First-principles data

vdW-DF-C09 run on Cs2FBr (P4/mbm) finished: B_0 = 22 GPa
PET-OMat-S+D3(BJ) (machine-learned potential) run on ordered Sn0.125Si0.875C (R3m, no. 160) finished: B_0 = 200 GPa
DFT-PBE run on Cd2HgS3 (Imm2, no. 44) finished: B_0 = 53 GPa
GFN1-xTB (tight binding) run on open-framework Si (Si24) (Cmcm) finished: B_0 = 72 GPa; vs experiment: bulk modulus = 91 GPa (powder, synchrotron X-ray diffraction in a diamond anvil cell)
SevenNet-l3i5 (machine-learned potential) run on ordered Sn0.25Ge0.75Se (Cm, no. 8) finished: B_0 = 35 GPa
PET-OMat-S (machine-learned potential) run on ScLiC2 (P4/nmm, no. 129) finished: B_0 = 98 GPa
DFT-PBEsol run on Zn3Mn (Pm-3m, no. 221) (remark: not the ground state) finished: B_0 = 103 GPa
PET-MAD-S 1.6+D3(BJ) (machine-learned potential) run on SnPtS4 (C2/m, no. 12) finished: B_0 = 44 GPa
MACE-MPA-0+D3(BJ) (machine-learned potential) run on cubic barium stannate (Pm-3m, no. 221), initial structure: P4mm finished: B_0 = 140 GPa; vs experiment: bulk modulus = 146 GPa (cubic, ceramic)
PET-MAD-S 1.6 (machine-learned potential) run on TaW2Mo (Pmmm, no. 47) finished: B_0 = 203 GPa
PET-OMAD-S (machine-learned potential) run on Sc3BTl (Pm-3m, no. 221) finished: B_0 = 74 GPa
DFT-PBEsol run on zinc-blende SiGe (F-43m) finished: B_0 = 81 GPa
PBE+D3(BJ) run on ordered AlSe0.25S0.75 (P3m1, no. 156) finished: B_0 = 34 GPa
DFT-PBE run on lonsdaleite (carbon) (P63/mmc, no. 194) finished: B_0 = 435 GPa; vs experiment: C (cubic, Fd-3m): bulk modulus = 442 GPa (298 K)
DFT-PBE run on ordered InAs0.5Sb0.5 (P-4m2, no. 115) finished: B_0 = 43 GPa
r2SCAN+D4 run on KCdSb (P4/nmm) finished: B_0 = 27 GPa
DFT-PBEsol run on LiScF4 (Cmmm), at 1 GPa finished: B_0 = 68 GPa
MACE-MPA-0 (machine-learned potential) run on Cd2Zn3S3Se2 (R3m, no. 160) finished: B_0 = 55 GPa
PET-OMAD-S (machine-learned potential) run on YSc2In2N5 (Cmcm, no. 63) finished: B_0 = 178 GPa
MACE-MPA-0 (machine-learned potential) run on CoPtAl2 (Fm-3m, no. 225), using the CoNiAl2 cell parameters finished: B_0 = 319 GPa
PET-MAD-S 1.6 (machine-learned potential) run on ordered W0.5Mo0.5N (P63/mmc, no. 194) finished: B_0 = 299 GPa
LAK run on Bi3InN4 (Pm-3m) finished: B_0 = 127 GPa
MACE-MPA-0 (machine-learned potential) run on ZnSiSb2 (R3m) finished: B_0 = 45 GPa
PET-OMat-S (machine-learned potential) run on Ca2AlNbS6 (R3, no. 146) finished: B_0 = 44 GPa